Calculated properties

Within PET-MAD-S 1.6+D3(BJ) (machine-learned potential), InAl₂N₃ [P3̄m1, trigonal] is found to have a mean atomic volume of 11.6 Å³ per atom.

NbReS₂Se₂ [R3m, rhombohedral] (at p = 3 GPa) was studied in PBE, where its average DOS within approximately ±0.2 eV of the Fermi level equals 0.503 states/eV per atom.

A two-dimensional (2D) nanosheet of Sb₂SeTe₂ was studied in PBEsol, where its valence band maximum below the vacuum level equals 4.96 eV.

Pb₄C₃Ge [Cm, monoclinic] was studied in LDA, where its average DOS within approximately ±0.2 eV of the Fermi level equals 0.359 states/eV per atom.

Cs₂O [R3̄m, rhombohedral] was studied in GW (G0W0@PBE), where its computed E_g equals 1.02 eV. In the lab, it shows a band gap of 2.0 eV (approximate).

rock-salt ZnO [Fm-3m] was studied in PBE+D3(BJ), where its mass per unit volume equals 6.829 g/cm3 and its unit cell dimension a equals 4.294 Å. Experiment gives ZnO (Fm-3m) a density of 6.91 g/cm³ (rock salt) and a = 4.28 Å (rock salt, high-pressure allotrope).

Within PBE, SiGe₅N₈ [Pm, monoclinic] is found to have a formation energy of -0.17 eV/atom.

half-Heusler MnPdSb ((001)-layered antiferromagnetic order) was studied in PBE, where its computed E_g equals 0.00 eV.

Mo2SSe2Te [P3m1] (P3m1 order with 27% unlike pairs) was studied in rev-vdW-DF2, where its formation energy equals -0.62 eV/atom.

hematite (Fe₂O₃) ((0001) plane strained biaxially by +3%) was studied in r2SCAN, where its mean atomic volume equals 10.4 Å³ per atom. Measurements on unstrained Fe2O3 (R-3c) find a volume of 10.04 Å³/atom (diffraction).

Within RPBE, Ge₂SiC [Pmm2, orthorhombic] is found to have an average DOS within approximately ±0.2 eV of the Fermi level of 0.227 states/eV per atom and a ⟨v_F⟩ of 9.193 10⁵ m/s.

Within LDA (VWN), CaMgMn2Bi4 [Pmm2] (at 6 GPa) is found to have a total magnetic moment per atom of 0.00 μB per atom.

SnSi₅ [I4̄m2, tetragonal] was studied in WC, where its computed minimum direct band gap equals 0.213 eV.

MgCdZn₂O₄ [P3m1, trigonal] was studied in PBE, where its conduction-band effective mass equals 0.15 m0.

Within r2SCAN, NbN [I4₁md, tetragonal] (biaxially strained by -2.25% in the (001) plane, cell otherwise fixed) is found to have a strain energy of 32.60 meV/atom and an average of the two in-plane principal stresses (tension taken as positive) of -22.05 GPa.

Within PET-OMAD-S (machine-learned potential), Sn3GeSi2N8 [Pm] (-1.5% biaxial strain in the (001) plane) is found to have a strain energy of 4.569 meV/atom and an average of the two in-plane principal stresses (tension taken as positive) of -3.676 GPa.